With r2SCAN+rVV10, we obtain for Ba5Zn2 (C2/c) a V/N of 46.0 Å^3/atom. As measured, RbB3O5 (P212121) has a volume of 12.39 Å³/atom (diffraction). Calculations on RbB3O5 (P212121) with r2SCAN yield a V/N of 12.5 Å^3/atom. With r2SCAN, we obtain for the (010) surface of Sm3GaS6 (Pnnm) (remark: 4f levels left out) an ionization energy of 6.04 eV. Calculations on In₂Se₅ (C2/m, monoclinic) with r2SCAN+rVV10 yield a ρ_calc of 5.35 g/cm³ and a cohesive energy Ec of 3.12 eV atom⁻¹.